Simulation summary

Calculations on a (11-20)-oriented CsF₂Na surface (R-3m, rhombohedral) (9.5 Å slab) with r2SCAN yield a calculated band gap Eg of 5.29 eV.

Calculations on AlBN₂ (Cm, monoclinic) with HSE06@PBE yield a calculated band gap Eg of 3.63 eV.

With PBEsol, we obtain for a (100)-oriented PbSeSnTe surface (P4/nmm, tetragonal) (6.6 Å slab) (remark: doubtful: the gap is so narrow that the bands may be crossed or inverted) a calculated band gap Eg of 0.14 eV.

Calculations on a (100)-oriented F₄MgNi surface (Cmmm, orthorhombic) (6.6 Å slab) with PBEsol yield a calculated band gap Eg of 1.23 eV.

As measured, AlGaO3 (alloy, R-3c) has a band gap of 6.45 eV (film, XPS energy-loss onset). Calculations on a (11-20)-oriented AlGaO₃ surface (R3c, rhombohedral) (4.9 Å slab) with HSE06@PBE yield a calculated band gap Eg of 3.71 eV.

Calculations on a (100)-oriented GeSe₄Tl₂Zn surface (I-42m, tetragonal) (7.9 Å slab) with HSE06@PBE yield a calculated band gap Eg of 1.35 eV.

Calculations on ReAg2Cl6 (R-3) with HSE06@PBE yield a calculated band gap Eg of 2.29 eV.

Calculations on O₂PbSn (P4/nmm, tetragonal) with PBE0@PBE yield a calculated band gap Eg of 1.80 eV.

With HSEsol, we obtain for CNH₆F (R3m, rhombohedral) a calculated band gap Eg of 7.92 eV.

Experimentally, bulk BaS (Fm-3m) has a band gap of 3.78 eV. With PBEsol+D3(BJ), we obtain for a (110)-oriented rocksalt BaS surface (Fm-3m, cubic) (6.8 Å slab) a calculated band gap Eg of 1.18 eV.

In the lab, AgCl (Fm-3m) shows a band gap of 3.25 eV (indirect). With PBEsol, we obtain for chlorargyrite (AgCl) a calculated band gap Eg of 0.71 eV.

Calculations on InN₂Sc (P4/mmm, tetragonal) with PBEsol yield a calculated band gap Eg of 0.56 eV.

With r2SCAN+D4, we obtain for H₂O₄PRb (P2₁/m, monoclinic) a calculated band gap Eg of 6.03 eV.

Calculations on the (100) surface of In2AlP2Sb (I4mm) (5.6 Å film) with r2SCAN yield a calculated band gap Eg of 0.00 eV.

When bulk Ga0.6In0.4Sb (alloy, F-43m) is measured, the band gap is 0.4 eV (polycrystal, 300 K, electrical and optical). With WC, we obtain for a (100)-oriented Ga₃In₂Sb₅ surface (Imm2, orthorhombic) (8.9 Å slab) a calculated band gap Eg of 0.69 eV.

Calculations on a (100)-oriented Ge₂PbSn surface (Pmn2₁, orthorhombic) (4.4 Å slab) with rev-vdW-DF2 yield a calculated band gap Eg of 0.22 eV.